Simulation summary

Task: estimate the PET-OMat-S+D3(BJ) (machine-learned potential) result for CsAuTeSe2 (space group C2/c).
Answer: volume 32.5 Å³/atom

Q: What does MACE-MPA-0 (machine-learned potential) give for Ti2CoAu (space group P4/mmm) (remark: doubtful: it relaxed to a cell whose proportions differ from the given one's by over 8%)?
A: The volume is 15.1 Å³/atom.

Q: What does DFT (LDA) give for VSiO2 (space group R-3m) (remark: doubtful: it includes the strain energy of another functional's geometry)?
A: The formation energy is -2.12 eV/atom.

Task: estimate the PET-OMAD-S (machine-learned potential) result for MoZn (space group I4/mmm) (+2% (100) biaxial strain).
Answer: energy relative to the unstrained cell 10.43 meV/atom and mean in-plane stress, positive in tension 5.498 GPa

Task: estimate the DFT-HSE06 result for V4AuAlB2 (space group P-6m2) (using the V4AuAlC2 cell parameters).
Answer: density of states within about 0.2 eV of the Fermi level 0.289 states/eV per atom

Q: What does PBEsol+DMFT give for Co2PtNi (space group Pmma) (pressurized to 2 GPa)?
A: The largest lasting moment of a d shell in the paramagnet is 0.916 μB, the largest instantaneous moment of a d shell is 1.669 μB and the mass enhancement of the quasiparticles is 2.256.

Q: What does DFT-PBEsol give for Cs3TaO2S2 (space group Imm2) (remark: doubtful)?
A: The hole mass (harmonic mean over directions) is 2.785 m_e.

Q: What does v2-sregTM give for Fe4Pt3Ni (space group Pmmm)?
A: The net magnetic moment is 1.70 μB/atom.

Task: estimate the MACE-MPA-0 (machine-learned potential) result for Y3O4Br (space group P4/mmm) (remark: without LO-TO splitting).
Answer: highest zone-center phonon frequency 546 cm-1

Task: estimate the DFT-PBEsol result for Be2Sn2P3Sb (space group C2) (using the Be2Sn2P3As cell parameters).
Answer: shear modulus (Hill average) 46.28 GPa, Young's modulus (Hill average) 118.2 GPa, Poisson's ratio (Hill average) 0.277, longitudinal speed of sound in a polycrystal 5.558 km/s, transverse speed of sound in a polycrystal 3.086 km/s and elastic Debye temperature 376.5 K

Task: estimate the DFT-PBEsol result for Zr2TiGe6 (space group C222).
Answer: elastic Debye temperature 455.4 K

Task: estimate the DFT-r2SCAN result for CsKZn2P2 (space group P-3m1) (using the CsKZn2As2 cell parameters).
Answer: shear modulus (Hill average) 23.93 GPa, Young's modulus (Hill average) 55.31 GPa, elastic constant C11 81.13 GPa, elastic constant C12 11.98 GPa and elastic constant C13 4.88 GPa

Q: What does GW (G0W0 from PBEsol) give for C7H3F2N (space group P21/m) (at 1.5 GPa)?
A: The calculated smallest direct gap is 5.812 eV.

Task: estimate the DFT-r2SCAN result for a sheet of SbTeCl (remark: doubtful).
Answer: electron affinity 3.91 eV

Task: estimate the HSE06+BSE result for LaY5Sc2O12 (space group P1) (pressurized to 9 GPa) (remark: doubtful).
Answer: binding energy of the lowest direct exciton 0.826 eV, energy of the lowest bright exciton 5.498 eV, onset of strong absorption (10 per μm) 5.497 eV, reflectance at 589 nm 12.14 % and refractive index at 589 nm 2.070

Q: What does r2SCAN+rVV10 give for Heusler Ni2CuSn?
A: The volume is 12.8 Å³/atom.
In experiments on it, the volume is 13.05 Å³/atom (diffraction).

Q: What does DFT-PBEsol give for Sc6RuSe2 (space group P-62m) (pressurized to 12 GPa)?
A: The volume is 17.2 Å³/atom.

Q: What does DFT-PBEsol give for anosovite-type tantalum(V) nitride (-0.5% (100) biaxial strain)?
A: The hole mass (harmonic mean over directions) is 0.533 m_e, the energy relative to the unstrained cell is 0.738 meV/atom and the mean in-plane stress, positive in tension is -1.831 GPa.

Q: What does DFT-r2SCAN give for Hf7AlC2N2 (space group Pmm2) (+3% biaxial strain in the (001) plane)?
A: The volume is 15.9 Å³/atom.

Task: estimate the DFT-r2SCAN result for MoAu3 (space group R-3m).
Answer: mean Fermi velocity 5.440 10⁵ m/s, shear modulus (Hill average) 23.11 GPa, Young's modulus (Hill average) 66.47 GPa, elastic constant C11 223.3 GPa, elastic constant C12 197.5 GPa and elastic constant C13 132.3 GPa

Q: What does HSE03 give for KLiCrO4 (space group I-4) (-1% (001) biaxial strain)?
A: The mean electron effective mass is 4.23 m_e.

Q: What does DFT (LDA) give for an ultrathin sheet of ScAlCl6 (biaxial strain ε∥ = +3%)?
A: The energy relative to the unstrained cell is 9.213 meV/atom and the mean in-plane stress, positive in tension is 1.183 N/m.

Q: What does DFT-r2SCAN give for TiCoCuNi (space group F-43m) (using the TiCoCuAl cell parameters) (remark: doubtful)?
A: The net magnetic moment is 0.28 μB/atom.

Task: estimate the DFT-PBEsol result for rock-salt BaO (space group Fm-3m).
Answer: volume 20.9 Å³/atom